Calculations on Si2MoVN4 in P3m1 with MACE-MPA-0 (machine-learned potential) yield a softest optical mode frequency at q = 0 (negative if unstable) of -44.27 cm^-1.
With WC, we obtain for Cu2CoI4 in I-42m (remark: doubtful: it includes the strain energy of another functional's geometry) an E_form of -0.2 eV atom⁻¹.
With r2SCAN, we obtain for MgLiAgTiSe4 in I-4 an ε_s of 9.
Calculations on In2GaAl2Sb5 in R3m with PBEsol yield an E_form of -0.1 eV atom⁻¹.
Calculations on Hf4NbMoC6 in C2/m with PET-OMat-S (machine-learned potential) (remark: without LO-TO splitting) yield a maximum zone-center phonon frequency (no LO-TO splitting) of 686 cm^-1.
Calculations on Cd2SnSSe2 in P3m1 with HSE03 yield an effective mass of electrons of 0.64 m₀.
With PBEsol, we obtain for 10H-zinc sulfide in P63mc (-1.5% biaxial strain in the (11-20) plane) a strain energy of 3.728 meV/atom and an average in-plane normal stress (+ tensile, − compressive) of -2.071 GPa.
With vdW-DF-cx, we obtain for TaNbCo6 in Fm-3m (+2% biaxial strain in the (110) plane) a volume per atom of 12 Å^3/atom.
With HISS, we obtain for NbV2Zn3 in C2/m a calculated band-gap energy of 0.0 eV.
With PBEsol, we obtain for Ca2Ir2ZnSi in P4mm a softest optical mode frequency at q = 0 (negative if unstable) of 115.0 cm^-1.
With rev-vdW-DF2, we obtain for B2 VRu in Pm-3m an electronic density of states near the Fermi level (within about 0.2 eV) of 1.675 states/eV per atom and a mean Fermi speed of 2.957 10⁵ m/s.
Calculations on Ni5GeSi in P4/mmm with r²SCAN+rVV10 yield a volume per atom of 11 Å^3/atom.
Calculations on GeIBr2 in C2/m (at 4 GPa) with rVV10 yield a volume per atom of 30 Å^3/atom.
With PBEsol, we obtain for ScGaSb2S6 in Pm (remark: doubtful) a mean electronic dielectric constant ε_∞ of 10.15 and a mean long-wavelength refractive index of 3.187.
Calculations on Sc2InAl3N6 in P3m1 with r2SCAN (remark: without LO-TO splitting) yield a maximum zone-center phonon frequency (no LO-TO splitting) of 764 cm^-1.
Calculations on palmierite-type barium orthovanadate (-1.5% biaxial strain in the (0001) plane) with HSE06 yield a calculated band-gap energy of 5.5 eV. Experimentally, unstrained Ba3V2O8 (R-3m) has a band gap of 3.57 eV (powder, UV-vis diffuse reflectance).
Calculations on Ni4Ag4Ge in I4/mmm with r2SCAN yield an E_form of 0.3 eV atom⁻¹.
With HISS, we obtain for Au2AgZn in Fm-3m (at 16 GPa) a volume per atom of 15 Å^3/atom.
With M06-2X, we obtain for ScAg3As2O8 in C2/m (at 4 GPa) a calculated band-gap energy of 6.1 eV.
Calculations on NaZn2GaO4 in I-42m (+2% biaxial strain in the (110) plane) with r2SCAN yield a calculated band-gap energy of 2.1 eV.
With r2SCAN, we obtain for BaSrAgBi in F-43m (remark: without LO-TO splitting) a maximum zone-center phonon frequency (no LO-TO splitting) of 97 cm^-1.
Calculations on WPtAg in P4/nmm with TM yield an E_form of -0.1 eV atom⁻¹.
With PBEsol, we obtain for LiTiRuBi in F-43m (on the lattice of LiTiRuSb) a calculated smallest valence-to-conduction band gap at the same k-point of 1.412 eV.
With M06-SX, we obtain for Cu2FeSiSe4 in Fmm2 a calculated band-gap energy of 2.2 eV.